Calculated properties

| compound | symmetry | method | volume [Å3/atom] | experiment |
|---|---|---|---|---|
| Fr2Gd6N2Te7 | C2/m, no. 12 | r²SCAN+rVV10 | 33.6 | - |
| K3HoAc2Se6 | C2/m, no. 12 | r²SCAN+rVV10 | 32.0 | - |
| PbPaCl6 | P-31c, no. 163 | r²SCAN+rVV10 | 30.2 | - |
| ZrRh | Pm-3m | r2SCAN | 17.7 | volume = 17.24 Å³/atom (diffraction) |
| CeCl2F4 | P2/m, no. 10 | r²SCAN+rVV10 | 19.8 | - |
| ordered In1.75Ga0.25Bi | C2/m, no. 12 | r²SCAN+rVV10 | 30.0 | - |
| CaPd5Bi2 | I4/mmm, no. 139 | r2SCAN | 19.2 | - |
| C12H14CoN4O4S2 | P-1, no. 2 | r²SCAN+rVV10 | 10.6 | - |
| La4Ag5Sb7 | I-42m, no. 121 | r²SCAN+rVV10 | 26.1 | - |
| Ta3Ru | Immm, no. 71 | r2SCAN | 16.8 | - |
| CaPdPtIn5 | Imm2 | r2SCAN | 22.9 | - |
| RhPd2Ga3 | P4/mmm | r2SCAN | 14.2 | - |